Calculated properties

cesium potassium antimonide [Fm-3m], (110)-oriented surface, 12.1 Å thick layer by hybrid DFT (HSE06) → theoretical electronic band gap 0.88 eV [lab value: CsK2Sb (cubic, AlCu2Mn type, Fm-3m): band gap = 1.0 eV (p-type)]
HfNi₂Si₂ [P4/nmm], (100)-oriented surface, 3.7 Å thick layer by DFT (r2SCAN) → workfunction 4.45 eV
BaPt₄Al₄ [I4/m], (001)-oriented surface, 9.2 Å thick layer by hybrid DFT (HSE06) → theoretical electronic band gap 0.00 eV
Pd₅Zn₆ [C2/m], Pt substituting for Pd (site 3 of 3), 1/15 substitution by HSEsol → electronic DOS in a window of about ±0.4 eV centered on the Fermi energy 0.233 states/eV per atom
HfRh₆Sn [P4/mmm] by hybrid DFT (HSE06) → electronic DOS in a window of about ±0.4 eV centered on the Fermi energy 0.490 states/eV per atom
TiP₂S₆ [R3] by HLE17 → theoretical widest band gap in the vicinity of the Fermi level 1.352 eV, theoretical energy separation between the highest filled and lowest empty states 1.352 eV
VCrPd₁₄ [P4/mmm], neutral Pd vacancy (site 3 of 5), calculated in a cell of 32 atoms by hybrid DFT (HSE06) → electronic DOS in a window of about ±0.4 eV centered on the Fermi energy 0.606 states/eV per atom, spin polarization P close to the Fermi level 47.52 %, max. atomic spin moment m_s 3.672 μB
Sn2GeSi5 [P3m1], neutral Si-on-Ge antisite (site 2 of 2), 64-atom cell, from the pure elements by DFT (r2SCAN) → E_f 0.06 eV
BaBF₅ [Pmn2₁] by hybrid DFT (HSE06) → volume per atom 13.9 Å³ per atom
YbPb [P4/mmm], (110)-oriented surface, 10.0 Å thick layer by r²SCAN+SOC → workfunction 3.21 eV
lithium orthoantimonate [P2/c], (010)-oriented surface, 12.2 Å thick layer by DFT (LDA) → theoretical E_g^dir 1.671 eV
Pt3Cu2 [P4/m], neutral Cu vacancy, 30-atom cell, Pt-rich by hybrid DFT (HSE06) (remark: doubtful: it includes the strain energy of another functional's geometry) → E_f 1.18 eV
HfPt3S3Se5 [Cm], neutral Pt vacancy (site 2 of 3), 24-atom cell by rVV10 (remark: doubtful: it relaxed to a cell whose proportions differ from the given one's by over 8%) → electronic DOS in a window of about ±0.4 eV centered on the Fermi energy 0.306 states/eV per atom
Ga₃As₂Sb [R3], neutral Ga vacancy (site 1 of 4), 24-atom cell, chemical potentials of the pure elements by DFT (r2SCAN) → E_f 2.50 eV
VMo₃Ge₅Si₃ [Pm] by HSE12s → electronic DOS in a window of about ±0.4 eV centered on the Fermi energy 0.223 states/eV per atom
Mn5Si3-type Y₅Si₃, Be substituting for Si, 1/18 substitution by DFT (r2SCAN) → electronic DOS in a window of about ±0.4 eV centered on the Fermi energy 0.599 states/eV per atom
NiAu₅ [C2/m], (100)-oriented surface, 17.5 Å thick layer by DFT-PBEsol → workfunction 5.15 eV
Be2Ge2PSbAs2 [C2] by DFT (r2SCAN) → directional harmonic mean hole mass ⟨1/m_h*⟩⁻¹ 0.168 m0, shear modulus (VRH average) 55.70 GPa, modulus of elasticity (Hill average) 133.5 GPa, excess enthalpy over a mechanical mixture of C2 Be₂Ge₂PAs₃ and C2 Be₂Ge₂PSb₃ 12.53 meV per atom, Poisson's ratio (Hill) 0.199, aggregate compressional wave velocity V_P 5.599 km s⁻¹
InAl3AsSb3 [Cm], (010) surface, 8.7 Å film by DFT (r2SCAN) → surface energy γ 0.56 J/m2
K3NbO2S2 [Fmm2] by hybrid DFT (HSE06) → shear modulus (VRH average) 8.83 GPa, modulus of elasticity (Hill average) 22.39 GPa, Poisson's ratio (Hill) 0.268, aggregate compressional wave velocity V_P 3.484 km s⁻¹, speed of sound (shear waves, polycrystal) 1.963 km s⁻¹, Debye temperature from elastic wave velocities 214.8 K
red lead [Pbam], As substituting for Pb (site 1 of 2), 1/12 substitution by DFT-PBEsol → energy of substitution -0.60 eV
Sr2LaFe3O9 [P-3m1], neutral Fe vacancy (site 1 of 2), 45-atom cell by hybrid DFT (HSE06) → total magnetization of the cell 31 μB, max. atomic spin moment m_s 3.674 μB
Zr₁₀FeSb₅ [C2], Hf substituting for Zr (6-fold site), 1/20 substitution by DFT (LDA) → electronic DOS in a window of about ±0.4 eV centered on the Fermi energy 0.870 states/eV per atom, spin polarization P close to the Fermi level -0.27 %, total magnetization of the cell 2.368 μB, max. atomic spin moment m_s 1.214 μB
In₂Cu₂Sn [C2/c], (001)-oriented surface, 8.6 Å thick layer by PET-MAD-S 1.6 (machine-learned potential) → surface energy γ 0.97 J/m2
LiNd2O3H [Immm] by TASK → magnetic moment 0.86 μ_B/atom
fergusonite yttrium tantalate [C2/c], K substituting for Y, 1/8 substitution by DFT (r2SCAN) → energy of substitution 10.64 eV
Pd₅HgP [P4/mmm], neutral Pd vacancy (12-fold site), 28-atom cell, chemical potentials of the pure elements by PET-OMat-S (machine-learned potential) → E_f 0.79 eV
Sr₃Cu₂Zn₂Sb₄ [P-3m1], Ga substituting for Zn, 1/6 substitution by r²SCAN+D3(BJ)-ATM (remark: doubtful) → total magnetization of the cell 0.333 μB, max. atomic spin moment m_s 0.045 μB
magnesium gallium selenide [P-42m] by DFT-PBEsol → formation energy -0.74 eV atom⁻¹
Ti₂MnFe [P4/mmm], (110)-oriented surface, 4.1 Å thick layer by SevenNet-0 (machine-learned potential) → surface energy γ 2.06 J/m2
zirconium trisulfide [P2₁/m] by r²SCAN+D3(BJ) → lattice parameter along the a axis 5.138 Å, lattice parameter b 3.633 Å, c lattice constant 8.993 Å [lab value: a = 5.111, b = 3.618, c = 8.973 Å (powder XRD at room temperature, on the paper's own axes)]
Ca₃MgN [Pm-3m], C substituting for N, 1/7 substitution by DFT (LDA) → electronic DOS in a window of about ±0.4 eV centered on the Fermi energy 0.713 states/eV per atom